Computed values

compound & symmetry & case & functional & remark & result & measured \\
\hline
ordered Ga$_{0.4}$Al$_{0.6}$P & Cm, monoclinic & - & PBEsol & - & volume per atom 20 Å3/atom & - \\
WMo$_2$VSe$_8$ & P3m1, trigonal & - & rVV10 & - & net spin moment 0.1 μB/atom & - \\
wurtzite MgTe & - & - & PET-MAD-S 1.6 (machine-learned potential) & - & volume per atom 34 Å3/atom & volume = 32.42 Å³/atom (diffraction) \\
RbNaMnH$_6$ & F$\bar{4}$3m, cubic & - & MACE-MPA-0 (machine-learned potential) & without LO-TO splitting & highest Γ-point phonon frequency 1682 cm⁻¹ & - \\
delafossite YCuO$_2$ & R$\bar{3}$m, rhombohedral & - & PBEsol & - & volume per atom 15 Å3/atom & - \\
MgGeO$_3$ & R3, rhombohedral & ordering with R3 symmetry, 62% of pairs unlike & PBEsol & - & volume per atom 10 Å3/atom & MgGeO3 (C2/c): volume = 10.88 Å³/atom (293 K, diffraction) \\
Ti$_3$V$_2$N$_4$ & C2/m, monoclinic & 4 GPa & PET-MAD-S 1.6 (machine-learned potential) & - & volume per atom 10 Å3/atom & - \\
TiIr$_2$ & Pnma, orthorhombic & - & r2SCAN+D3(BJ)-ATM & - & density of states within about 0.4 eV of the Fermi energy 0.595 states/eV per atom; energy per atom referenced to the Cmmm structure 47.78 meV per atom & - \\
BaLaKS3 & Cmcm & - & PBEsol & doubtful: the cell's symmetry or starting geometry may have kept it from a lower structure & volume per atom 52 Å3/atom & - \\
ordered Ga$_{0.75}$Al$_{0.25}$Se$_{0.5}$S$_{0.5}$ & P3m1, trigonal & - & LDA & - & hole effective mass m$_h$* harmonically averaged over directions 0.452 m0 & - \\
alpha-Ga$_4$GeO$_8$ & - & -1.5% [010] uniaxial strain & N12 & - & calculated minimum vertical band gap 2.599 eV & - \\
Sr$_4$Bi$_3$SbO$_{14}$ & C2/m, monoclinic & - & SevenNet-l3i5 (machine-learned potential) & - & bulk modulus B$_0$ 102 GPa & - \\